First-principles data

We ran HSE06 hybrid DFT on Sr5(AsO4)3F (P63/m) and found that its computed min. direct gap is 6.13 eV.
Experimentally, Co2MnSn (Fm-3m) has a volume of 13.57 Å³/atom (diffraction). We ran r2SCAN+rVV10 on Heusler Co2MnSn and found that its volume per atom is 13.0 Å³/atom.
In the lab, K2Si4O9 (amorphous) shows a shear modulus of 19.35 GPa and a Young's modulus of 48 GPa. We ran r2SCAN+rVV10 on potassium tetrasilicate (P63/m, hexagonal) and found that its G-modulus is 64 GPa and its modulus of elasticity in tension is 160 GPa.
We ran r2SCAN meta-GGA on B2AsP (P-4m2, tetragonal) and found that its mean sound velocity (Debye average) is 6.63 km s⁻¹, its highest acoustic velocity v_max over all propagation directions is 9.64 km s⁻¹, its slowest speed of sound in any crystal direction is 5.49 km s⁻¹, its polycrystalline acoustic impedance is 38.9 MRayl and its Cahill's glass limit of the phonon thermal conductivity at room temperature is 1.51 W m⁻¹ K⁻¹.
When MnNi5 (P4/mmm, tetragonal) is calculated with r2SCAN meta-GGA, the maximum local magnetic moment is 3.55 μ_B, the saturation magnetization is 1.26 T, the absolute DOS spin polarization at EF is 65 % and the energy of the lowest non-ferromagnetic order relative to the ferromagnetic state is 23 meV per magnetic atom.
We ran r2SCAN meta-GGA on Sc2InO (Cmcm, orthorhombic) (remark: without scattering by electrons; metallic, and in good metals electrons carry most of the heat; the lattice part leaves out scattering by electrons, so may be too high) and found that its a-axis lattice thermal conductivity at room temperature (r2SCAN, phonon BTE) is 12.78 W m⁻¹ K⁻¹, its BTE-calculated b-direction phonon thermal conductivity κph at room temperature in r2SCAN is 4.73 W m⁻¹ K⁻¹, its c-axis lattice thermal conductivity at room temperature from the Boltzmann transport equation with r2SCAN is 13.88 W m⁻¹ K⁻¹, its isotopically pure average lattice thermal conductivity at room temperature (r2SCAN, BTE) is 10.48 W m⁻¹ K⁻¹ and its highest principal lattice thermal conductivity (LTC) at room temperature from an r2SCAN phonon BTE calculation is 13.88 W m⁻¹ K⁻¹.
When TaV4H4 (I4/m, tetragonal) is calculated with r2SCAN+rVV10, the G-modulus is 67 GPa and the modulus of elasticity in tension is 181 GPa.
When Mg3CdS4 (Pmn21, orthorhombic) is calculated with HSE06 hybrid DFT, the volume per atom is 23.4 Å³/atom.
When Cd3Te2S (Cmc21, orthorhombic) (temperature: 300) is calculated with r2SCAN+rVV10, the c-axis lattice thermal conductivity at room temperature from the Boltzmann transport equation with r2SCAN is 3.08 W m⁻¹ K⁻¹.
When PrRh2P (Cmcm, orthorhombic) is calculated with Meep, on r2SCAN, the wire grid polarizer contrast ratio at 365 nm is 28.0 dB and the WGP transmittance at 365 nm is 66 %.
We ran r2SCAN+rVV10, with independent particles on LuBiSe2 (R-3m, rhombohedral) and found that its imaginary refractive index k of the film at 248 nm is 1.50 and its thin-film refractive index (n) at λ = 248 nm is 1.50.
We ran HSE06, on the structure from r2SCAN+U on CuNiMnO4 (P4322, tetragonal) and found that its clamped-ion dielectric permittivity ε(∞) is 6.36.
When Ag2CdSiTe4 (I-4, tetragonal) is calculated with HSE06 with spin-orbit coupling, the overall weight of one spin axis in the VB-edge spin texture with the HSE06 hybrid functional is 51 %, the HSE06 spin splitting at the conduction band minimum is 0.000 meV, the HSE06 linear spin-splitting constant α_CBM is 0.04 eV Å, the Rashba contribution to the spin texture at the conduction band edge (HSE06) is 0.00 %, the valley splitting energy at the top of the valence band with the HSE06 hybrid functional is 0.000 meV and the offset of the smallest direct gap above the band gap from the HSE06 hybrid functional with spin-orbit interaction is 0.00 eV.
We ran r2SCAN meta-GGA on GeAs3Se6 (R3, rhombohedral) and found that its energy width of the hyperbolic regime is 0.00 eV, its chroma C* is 3, its L* is 67, its colour coordinate a* is -2, its CIELAB yellow-blue coordinate b* is -1 and its lowest principal plasma energy is 1.32 eV.
When a (0001) slab of CdSn2Sb2 (R-3m, rhombohedral) is calculated with r2SCAN+rVV10, the surface energy γ is 0.41 J/m².
When Cu5GeP (P4/mmm, tetragonal) is calculated with phonons alone in r2SCAN, at 300 K, the electron mean free path λ at room temperature (r2SCAN, with any SOC correction) is 12.1 nm and the phonon-limited electrical resistivity at room temperature (r2SCAN, including any spin-orbit correction) is 9.84 μΩ-cm.
We ran r2SCAN meta-GGA on Sc3SbTe3 (Pm-3m, cubic) and found that its volume per atom is 28.4 Å³/atom.
We ran vdW-DF3-opt2 on 2H-SnS2 (P-3m1) and found that its volume per atom is 22.8 Å³/atom.
As measured, Ir (Fm-3m) has a linear thermal expansion coefficient of 6.41 10⁻⁶/K (293 K). We ran r2SCAN meta-GGA on fcc iridium and found that its mean linear thermal expansion coefficient at room temperature within the full quasi-harmonic approximation (r2SCAN) is 6.7 ×10⁻⁶ K⁻¹ and its fraction of the positive contribution to thermal expansion canceled by modes with negative Grüneisen parameters at room temperature (r2SCAN) is 0.00 %.
When InTe (P63/mmc) (temperature: 600, bands: hse06, doping: 19) is calculated with Boltzmann transport with scattering in proportion to the density of states (r2SCAN's bands fitted to HSE06's, with spin-orbit coupling), the thermopower at n = 10¹⁹ cm⁻³ and T = 600 K with a scattering rate proportional to the density of states is -273 μV K⁻¹ and the Seebeck coefficient at 600 K and a hole concentration of 10¹⁹ cm⁻³ (scattering rate proportional to the DOS) is 208 μV K⁻¹.
We ran r2SCAN, harmonic on TiSnO4 (Cmmm, orthorhombic) and found that its ω_max(Γ) (r2SCAN, no LO-TO splitting) is 785 cm⁻¹, its phonon ω_min (r2SCAN, negative if imaginary, else 0) is -104 cm⁻¹, its r2SCAN-calculated lowest optical vibrational frequency at Γ (minus sign for imaginary modes) is -104 cm⁻¹, its highest r2SCAN phonon frequency is 810 cm⁻¹ and its lowest cell-doubling phonon frequency (r2SCAN, negative if imaginary) is -93 cm⁻¹.
When Gd3AlO6 (Cmc21, orthorhombic) is calculated with HSE06, on the structure from r2SCAN+U, the clamped-ion dielectric permittivity ε(∞) is 3.68.
We ran MPB, on r2SCAN with the gap of HSE06 on ScGaO3 (P63cm, hexagonal) and found that its minimum waveguide pitch (two guides, λ = 450 nm) is 832 nm.
We ran Boltzmann equation in r2SCAN+rVV10 on LaNiCl (P-3m1, trigonal) (temperature: 300) and found that its κl,avg (300 K, phonon BTE, r2SCAN) is 3.04 W m⁻¹ K⁻¹, its mode-averaged phonon linewidth normalized by frequency at room temperature in r2SCAN with van der Waals corrections is 2.3 % and its off-diagonal share of the lattice thermal conductivity at room temperature from r2SCAN Boltzmann transport is 3.00 %.
When the (011) surface of NbBr2Cl2 (Immm) is calculated with r2SCAN+rVV10, the surface energy γ is 0.12 J/m².
We ran HSEsol on Ag2Al2Te3Se (C2) and found that its static dielectric constant ε0 is 8.9.
When a (131) slab of LaCuGa2 (Cmmm, orthorhombic) is calculated with r2SCAN meta-GGA, the surface energy γ is 1.01 J/m².
We ran strained cells' levels (r2SCAN, without spin-orbit coupling) on KAlH2 (Cmcm, orthorhombic) and found that its DP constant for holes is 3.1 eV.
Experimentally, Mn3Si (Fm-3m) has an ordered moment of 1.72 μB (for Mn, the larger of two Mn sites' moments, at a low temperature, by neutron diffraction, on a single crystal). We ran r2SCAN meta-GGA on Mn3Si (I4/mmm) and found that its maximum local magnetic moment is 3.33 μ_B, its saturation magnetization is 0.26 T, its absolute DOS spin polarization at EF is 77 % and its energy of the lowest non-ferromagnetic order relative to the ferromagnetic state is -159 meV per magnetic atom.
We ran HSE06 hybrid DFT on Bi2Ge3O9 (P63/m, hexagonal) and found that its computed min. direct gap is 4.68 eV, its computed band gap including spin-orbit coupling is 4.53 eV, its density is 6.00 g cm⁻³ and its energy above the lowest-energy combination of other phases is 5 meV atom⁻¹.
We ran r2SCAN meta-GGA on Rh3Te2 (Cmcm) and found that its density is 10.39 g cm⁻³, its energy above the lowest-energy combination of other phases is 36 meV atom⁻¹, its cohesive energy per atom is 4.45 eV per atom and its DOS at the Fermi level is 0.62 per eV per atom.
When In5Te3 (Cmcm) is calculated with r2SCAN+rVV10, the median-to-maximum ratio of the plasma frequencies along the three principal axes is 0.59, the solar absorption efficiency of a flat surface is 42 %, the daylight transmittance at a film thickness of 10 nm is 13 %, the Q_LSP (−ε′/ε″) at 633 nm is 0.00, the reflectance R at λ = 633 nm is 59 % and the variation of reflectance R with polarisation at 633 nm is 9 points.